First-principles data

We ran r2SCAN meta-GGA on LaAgAu (P-62m) and found that its density ρ is 10.17 g/cc, its cohesive energy (E_coh) is 4.04 eV atom⁻¹ and its DOS at EF is 0.671 per eV per atom.
When triclinic V₂Ni₅O₁₂ (P-1, no. 2) is calculated with HSE06 hybrid DFT, the calculated band-gap energy is 2.26 eV.
When orthorhombic V₂O₃F (Cmcm, no. 63) is calculated with r2SCAN+U, the E_f is -2.67 eV atom⁻¹.
We ran r2SCAN meta-GGA on trigonal GaCd₂AgO₄ (P-3m1, no. 164) and found that its magnetic moment is 0.00 Bohr magnetons per atom.
When hexagonal AuYGe (P6₃/mmc, no. 194) is calculated with DFT (PBE), the volume is 21.6 A^3/atom. In the lab, AuYGe (P63mc) shows a volume of 20.52 Å³/atom (diffraction).
When rhombohedral MnCO₃ (R3, no. 146) is calculated with r2SCAN+U, the density ρ is 3.65 g/cc and the ΔE vs. competing phases is 23 meV/atom. In experiments on MnCO3 (hexagonal, R-3c), the density is 3.7 g/cm³ (298 K).
When rhombohedral PbBaTe₂ (R-3m, no. 166) is calculated with HSE06 hybrid DFT, the calculated minimum direct band gap is 2.23 eV.
When orthorhombic Rb₂PO₃F (Pnma, no. 62) is calculated with r2SCAN meta-GGA, the r2SCAN electronic dielectric constant is 2.23.